Simulation summary

Within MEAM (force field), CrCo8 (I4/mmm) (+1.6% uniaxial strain along [100]) is found to have an E_strain of 1.796 meV per atom and an applied uniaxial stress (σ > 0 for tension) of 3.202 GPa.
Cu1 S2 Y1 (C2/m, No. 12) was studied in SCAN, where its me* equals 0.85 m_0.
low-temperature monoclinic BaBiO₃ (P2₁/c, No. 14) was studied in DFT (PBEsol), where its mean atomic volume equals 16.4 Å³ per atom. Experiment gives it a volume of 16.36 Å³/atom (diffraction).
Cu1 Pt1 Sn6 (R3̄, No. 148) was studied in DFT (PBEsol), where its theoretical density equals 8.590 g/cm3, its mean nearest-neighbor separation equals 2.628 Å, its a-axis length equals 6.364 Å, its lattice constant c equals 16.05 Å and its average Cu-site bond length (6 nearest neighbors) equals 2.623 Å.
Within r²SCAN+D3(BJ), O4 Ru1 (C2/c, No. 15) (-3% (100) biaxial strain) is found to have a mean atomic volume of 13.9 Å³ per atom.
Co2 Ni2 Ru1 Si10 (R3m, No. 160) ([0001] axis strained by +2.4%, remaining dimensions unchanged) was studied in DFT (PBEsol), where its electronic density of states near the Fermi level (within about 0.4 eV) equals 0.276 states/eV per atom, its E_strain equals 6.787 meV per atom and its applied uniaxial stress (σ > 0 for tension) equals 6.995 GPa.
Br2 Cl4 K2 Mn1 (I4/mmm, No. 139) ([001] axis strained by +2.4%, remaining dimensions unchanged) was studied in DFT (PBEsol), where its largest on-site spin moment equals 2.881 μ_B, its magnetocrystalline anisotropy energy E_MCA (positive favors an easy axis) equals -0.035 meV per atom, its E_MCA/V (easy axis positive) equals -0.211 MJ/m³, its M_orb for the most magnetic atomic species equals -0.004 μ_B, its E_strain equals 0.771 meV per atom and its applied uniaxial stress (σ > 0 for tension) equals 0.501 GPa.
Within DFT (PBEsol), Cs1 F6 Hg1 Li1 (P3̄1c, No. 163) is found to have an electronic density of states near the Fermi level (within about 0.4 eV) of 0.604 states/eV per atom.
Hf3Mn3Ru4Ir2 (P4/mmm) was studied in HSE06 hybrid DFT, where its calculated band gap Eg equals 0.00 eV.
Within r2SCAN meta-GGA, Co4 N1 (Pm3̄m, No. 221) is found to have an index of refraction at 589 nm of 2.472, an index of refraction at 193 nm of 1.844 and an Im(ñ) at 193 nm of 1.867.
Na2CuF4 (P21/c) (-1.2% biaxial strain in the (010) plane) was studied in vdW-DF, where its largest on-site spin moment equals 0.669 μ_B, its E_strain equals 1.020 meV per atom and its avg. in-plane stress (+ = tension) equals -0.923 GPa.
Within r2SCAN meta-GGA, Ag1 Ba2 F2 Li1 Te2 (P4̄m2, No. 115) (applied [001]–[100] shear of +4.5%) is found to have an absorption edge at α = 10 μm⁻¹ of 3.226 eV, a reflectance (589 nm) of 18.88 %, an index of refraction at 589 nm of 2.537, an Im(ñ) at 589 nm of 0.000, an index of refraction at 193 nm of 1.351 and an Im(ñ) at 193 nm of 1.548.
Ag7 F31 Zr6 (R3̄, No. 148) (uniaxial strain ∥ [112̄0]: +1%) was studied in DFT (PBEsol), where its me* equals 0.68 m_0.
Within r2SCAN meta-GGA, N2 Si2 Ti3 V1 (P3̄m1, No. 164) is found to have a theoretical density of 4.835 g/cm3, a mean nearest-neighbor separation of 2.201 Å, an a-axis length of 2.969 Å, a lattice constant c of 25.08 Å and an average Si-site bond length (12 nearest neighbors) of 2.791 Å.
Within mBJ, Cd4 Mn1 S4 Se1 (I4̄, No. 82) (ferromagnetically ordered) is found to have a largest on-site spin moment of 4.277 μ_B.
C₁₀H₁₀I₄N₂Zn (P2₁/c, No. 14) was studied in r²SCAN+D3(BJ)-ATM, where its E_f equals -0.24 eV per atom.
Within N12, Co3 Cu1 Mo3 (R3m, No. 160) (remark: doubtful: it includes the strain energy of another functional's geometry) is found to have an E_f of 0.26 eV per atom.
Fe1 Pt9 V2 (P4/mmm, No. 123) was studied in r2SCAN meta-GGA, where its electronic density of states near the Fermi level (within about 0.4 eV) equals 0.872 states/eV per atom, its spin polarisation in the vicinity of the Fermi level equals 27.27 %, its Voigt–Reuss–Hill shear modulus equals 106.8 GPa, its polycrystalline Young's modulus (Hill) equals 280.9 GPa, its C11 equals 359.6 GPa and its C12 equals 194.6 GPa.
cubic pyrochlore Ca₂Ta₂O₇ (uniaxial strain ∥ [110]: +0.5%) was studied in DFT (PBEsol), where its mean atomic volume equals 12.9 Å³ per atom. When unstrained Ca2Ta2O7 (Fd-3m) is measured, the volume is 12.67 Å³/atom (diffraction).
CuCo3 (P-6m2) was studied in DFT (PBEsol) (remark: doubtful: the average over energy may be far from the value at the Fermi level itself, and can even change the other way), where its electronic density of states near the Fermi level (within about 0.2 eV) equals 0.986 states/eV per atom.
Within PET-OMAD-S+D3(BJ) (machine-learned potential), Al1 Ge1 S3 (P3̄1m, No. 162) is found to have a lowest optical phonon frequency at Γ (imaginary shown as negative) of 104.8 1/cm.
Mo3 Rh1 V4 (P4/mmm, No. 123) was studied in TPSS, where its electronic density of states near the Fermi level (within about 0.2 eV) equals 0.930 states/eV per atom.
Within TM, Cr1 Pb1 Rh2 (I4/mmm, No. 139) (+1% (001) biaxial strain) is found to have an electronic density of states near the Fermi level (within about 0.4 eV) of 0.597 states/eV per atom and a largest on-site spin moment of 3.040 μ_B.
Within r2SCAN meta-GGA, Co4 Ti5 W1 (P4/mmm, No. 123) is found to have an a-axis length of 3.031 Å, a lattice constant c of 14.73 Å, a theoretical density of 8.088 g/cm3, a mean nearest-neighbor separation of 2.581 Å, a distance from titanium to the closest atom in its first coordination shell of 2.539 Å and a maximum first-shell Ti–neighbour separation r_max of 3.218 Å.